r²SCAN gives the (01-1) surface of Bi6RuO12 [P-1] a surface formation energy of 0.31 J m-2.
r²SCAN gives Hf₃N₄ [Fd-3m, #227] a calculated density of 10.63 g/cm³ and a cohesive energy of the solid of 7.32 eV per atom. When Hf3N4 (cubic (c-Hf3N4), I-43d) is measured, the density is 13.06 g/cm³.
r²SCAN gives Fe₁₁MoTb [Imm2, #44] (remark: 4f levels left out) a computed band gap of 0.00 eV.
LDA predicts that O₆Ru₃Ti [R3, #146] (compare: mixture) has a LDA equilibrium volume of 9.91 Å3/atom and an energy of formation ΔEf (DFT-LDA) of -1.663 eV per atom.
r2SCAN+U predicts that CaCu₃O₁₂Re₄ [Im-3, #204] has a calculated density of 9.11 g/cm³ and an energy relative to competing phases of 184 meV/atom.
r²SCAN predicts that Mg₂N₈NiTi₅ [R-3m, #166] has a total magnetic moment per atom of 0.00 μB/atom.
PBEsol predicts that Hf₂Ni₉Zr [P-3m1, #164] has an enthalpy of formation of -0.49 eV per atom.
r2SCAN+rVV10 predicts that Fe₂InNb [P3m1, #156] has a cell volume per atom of 16.5 Å3/atom.
r2SCAN+U+rVV10 gives F₇FeGe [P2/m, #10] a cell volume per atom of 11.6 Å3/atom.
r2SCAN+U gives ordered Zr₀.₅Ti₀.₅O₂ [C2, #5] a calculated density of 4.34 g/cm³. In experiments on Zr0.5Ti0.5O2 (orthorhombic, Pbcn), the density is 5.15 g/cm³ (theoretical density from unit cell).
r²SCAN predicts that Ni6GeSi [P4/mmm] has a calculated density of 8.78 g/cm³, an energy relative to competing phases of 0 meV/atom, a cohesive energy of the solid of 4.90 eV per atom and a density of states at the Fermi level of 0.49 per eV per atom.
r2SCAN+U gives β-NaFeO2-type FeLiO₂ a cell volume per atom of 11.0 Å3/atom.
r²SCAN gives Nb₇O₁₇ [C2/c, #15] an enthalpy of formation of -2.87 eV per atom.
r²SCAN predicts that Mo₆NbS₈ [R-3, #148] has a calculated density of 5.92 g/cm³, an energy relative to competing phases of 85 meV/atom, a cohesive energy of the solid of 5.03 eV per atom and a density of states at the Fermi level of 0.29 per eV per atom.
r²SCAN predicts that SiTi₂ [P6₃/mmc, #194] has a calculated density of 4.58 g/cm³, a cohesive energy of the solid of 5.34 eV per atom and a density of states at the Fermi level of 0.112 per eV per atom.
r2SCAN+rVV10 gives PoSe₃Sn₄ [Pm-3m, #221] a total magnetic moment per atom of 0.00 μB/atom.
r2SCANh gives O₄SeTe [Ima2, #46] a computed band gap of 4.17 eV.
r²SCAN gives CoY [Pnma, #62] a computed band gap of 0.00 eV.
r²SCAN predicts that Al₈Mn₃Nb [Pmmm, #47] has a largest atomic magnetic moment of 2.74 Bohr magnetons, a Js of 0.00 T and an absolute spin polarisation at the Fermi level of 0.00 %.
derived from the RPA on the spins' coupling (on r2SCAN+U's orbitals) gives CaCuO2 [Cmcm] an EFM − E_AFM for the lowest antiparallel configuration (RPA) of 134 meV per magnetic atom.
r2SCAN+U+rVV10 gives F₈NbNi [C2/m, #12] (remark: the magnetic order is undecided) a total magnetic moment per atom of 0.00 μB/atom.
r²SCAN gives MgO₃Si [C2/c, #15] a bulk modulus of 107 GPa. Measurements on MgO3Si (Ca-poor pyroxene) find a bulk modulus of 108 GPa (adiabatic).
PBEsol+DMFT at 600 K with a fixed double counting, paramagnetic gives Ni₇Zn [Fm-3m, #225] (double counting: fixed, kelvin: 600) a PM-state E_gap (DMFT) of 0.0 eV, a m*/m_DFT from DMFT of 1.90, a DMFT Sommerfeld coefficient per mole of formula units of 94.8 mJ/(mol K²), a largest dynamically screened local magnetic moment along a single axis in the paramagnetic phase (DMFT) of 0.20 Bohr magnetons and a largest equal-time local moment along one axis in DMFT of 1.02 Bohr magnetons.
G0W0@r2SCAN gives Ag₄CdF₁₆K₂ [P422, #89] a smallest vertical quasi-particle gap at the G₀W₀ level with an r²SCAN reference of 5.51 eV and a G₀W₀/r²SCAN gap difference Eg(direct) − Eg(fundamental) of 0.02 eV.
r2SCAN+rVV10 gives Ge₂O₅Sn [P-3, #147] a calculated density of 5.68 g/cm³.
r2SCAN+rVV10 gives C₄Co [C2/m, #12] a cell volume per atom of 7.4 Å3/atom.
r²SCAN predicts that Li₅N [Pmma, #51] has a computed band gap of 0.00 eV.
r²SCAN predicts that Ag₃GaO₅Si [P1, #1] has a computed band gap of 1.26 eV.
r2SCAN+rVV10 gives MgTeO3 [R-3] a bulk modulus of 40 GPa.
r2SCAN+rVV10 gives Cu₂Sb [R3m, #160] (NSP calculation) a cell volume per atom of 17.6 Å3/atom. When Cu2Sb (P4/nmm) is measured, the volume is 16.28 Å³/atom (diffraction).
r²SCAN predicts that the (100) surface of Mn5PdPt4 [C2/m] has a workfunction of 4.36 eV.
the learned potential PET-OMATPES, at its own relaxed structure and not DFT's predicts that Hf₃Ni₄V₈ [Fm-3m, #225] has a V0 (MLIP-relaxed structure) of 14.37 Å3/atom, a MLIP formation energy (MLIP-relaxed structures) of -0.068 eV per atom and an energy relative to competing phases from a machine-learning potential at its own optimized geometries of 183 meV/atom.